Computed values

ordered Mg0.4Cd0.2Zn0.4O (R-3m); HSE06; computed Eg^dir: 3.185 eV
TaS2 (tantalum(IV) sulfide) (P-3m1), constrained to the TaSe2 lattice; rVV10 (remark: without LO-TO splitting); highest-frequency Γ mode without LO–TO splitting: 335 1/cm; vs measured: unstrained TaS2 (2H, P63/mmc): highest zone-centre phonon = 404 cm⁻¹ (single crystal, 300 K, Raman spectroscopy)
Cu2SrSiSe2Te2 (C2); PET-MAD-S 1.6 (machine-learned potential); formation energy from the elements: -0.68 eV/atom
ordered Mg0.5Zn0.5Se (P-4m2), (4+4) SL; GGA-PBEsol; direction-averaged lattice contribution to the thermal conductivity at 300 K: 10.61 W/m-K; κL perpendicular to c at 300 K: 11.71 W/m-K; lattice thermal conductivity in the c direction at 300 K: 8.403 W/m-K; κl,avg (300 K, no isotope scattering): 11.11 W/m-K